Computed values

hexagonal molybdenum diboride [P6$_3$/mmc, no. 194]; r²SCAN+rVV10; density of electronic states g(E) within roughly 0.4 eV on either side of the Fermi level: 0.269 states/eV per atom; G$_H$: 237.0 GPa; E$_{VRH}$: 568.7 GPa; C11: 604.2 GPa; C12: 136.3 GPa; C13: 165.9 GPa [experiment: MoB2 (phase not stated): Young's modulus = 569 GPa]
Pb2ZrSnO6 [R3m]; PBE0@PBE; theoretical bandgap: 5.10 eV
SnSrZr2O6 [Amm2]; GGA-PBEsol; volume per atom: 14.3 Å³/atom
LuYO3 [P3m1]; GGA-PBEsol; C13: 106.1 GPa; C33: 192.1 GPa; C44: 91.63 GPa; Poisson's ratio from the Hill-averaged bulk and shear moduli: 0.358; polycrystalline P-wave velocity: 5.269 km/s; transverse wave speed c$_T$ in a polycrystalline solid: 2.479 km/s
hexagonal Ta$_2$AsP [P$\bar{6}$m2, no. 187]; MACE-MPA-0 (machine-learned potential) (remark: without LO-TO splitting); highest optical phonon frequency at Γ: 264 cm⁻¹
orthorhombic ZrTi$_2$NbSi$_8$ [Pmm2, no. 25]; WC (remark: doubtful: it includes the strain energy of another functional's geometry); formation enthalpy: -0.61 eV atom⁻¹
trigonal GaAl$_2$BSb$_4$ [P3m1, no. 156]; GGA-PBE; theoretical bandgap: 0.00 eV
cubic K$_3$LiO$_2$ [Pn$\bar{3}$m, no. 224], under 4 GPa pressure; r²SCAN; theoretical smallest valence-to-conduction band gap at the same k-point: 2.313 eV
trigonal VSnSe$_4$ [P$\bar{3}$m1, no. 164], +2.25% biaxial strain parallel to (0001); PBE+D3(BJ); density of electronic states g(E) within roughly 0.2 eV on either side of the Fermi level: 0.534 states/eV per atom; spin polarisation near the Fermi level: 74.07 %; largest local magnetic moment (spin contribution): 1.381 μ_B; ΔE vs. the undeformed cell: 7.563 meV atom⁻¹; avg. in-plane stress (+ = tension): 2.263 GPa
monoclinic InGaAlAs$_3$ [Cm, no. 8]; HSE06@PBE; theoretical bandgap: 1.29 eV
GaScO3 [R32]; WC; theoretical smallest valence-to-conduction band gap at the same k-point: 3.894 eV
tetragonal In$_2$AsP [P$\bar{4}$m2, no. 115]; WC; frequency of the lowest Γ-point optical mode (negative values denote imaginary frequencies): 55.15 cm⁻¹
tetragonal Hf$_2$Rh$_3$Pt$_3$B$_2$ [P4mm, no. 99]; GGA-PBE; density of electronic states g(E) within roughly 0.2 eV on either side of the Fermi level: 0.338 states/eV per atom
rhombohedral PbSnSTe [R3m, no. 160], (0001) plane strained biaxially by +2.4%, remaining dimensions unchanged; GGA-PBEsol; avg. NN distance r$_{NN}$: 3.026 Å; shortest Pb–neighbor distance in the first coordination shell: 3.001 Å; distance from lead to the furthest atom in its first coordination sphere: 3.259 Å
tetragonal silver zinc tin sulfide [I$\bar{4}$2m, no. 121], +0.75% biaxial strain parallel to (110); GGA-PBEsol; ΔE vs. the undeformed cell: 0.740 meV atom⁻¹; avg. in-plane stress (+ = tension): 0.772 GPa
zinc-blende CuCl [F-43m]; GGA-PBE; volume per atom: 20.1 Å³/atom [experiment: volume = 19.90 Å³/atom (diffraction)]
hexagonal WMoSe$_4$ [P$\bar{6}$m2, no. 187], +0.75% biaxial strain parallel to (0001); PBE+D3(BJ); ΔE vs. the undeformed cell: 1.450 meV atom⁻¹; avg. in-plane stress (+ = tension): 1.653 GPa
fluorite-type strontium chloride [Fm$\bar{3}$m, no. 225], Pbcn starting configuration; GGA-PBEsol; volume per atom: 27.5 Å³/atom [experiment: volume = 28.23 Å³/atom (diffraction)]
tetragonal SrMgOsO$_4$ [I4mm, no. 107]; GGA-PBEsol; formation enthalpy: -1.78 eV atom⁻¹
orthorhombic MoW$_3$S$_8$ [Imm2, no. 44], -0.8% biaxial strain parallel to (001); optB88-vdW; direction-averaged hole mass m$_h$ (harmonic mean): 0.629 mₑ
monoclinic Mo$_4$SSe$_6$Te [Pm, no. 6]; SevenNet-l3i5+D3(BJ) (machine-learned potential) (remark: without LO-TO splitting); highest optical phonon frequency at Γ: 387 cm⁻¹
trigonal SnSi$_2$CGe$_2$ [P3m1, no. 156], (0001) plane strained biaxially by +2%, remaining dimensions unchanged; HSE; theoretical bandgap: 0.00 eV
orthorhombic Zr$_3$Ta$_3$Ga$_4$ [Amm2, no. 38], +0.8% biaxial strain parallel to (001); PET-OMat-S (machine-learned potential); volume per atom: 18.5 Å³/atom
hexagonal TaNb$_2$N$_3$ [P$\bar{6}$m2, no. 187]; GGA-PBE (remark: doubtful: it includes the strain energy of another functional's geometry); formation enthalpy: -1.15 eV atom⁻¹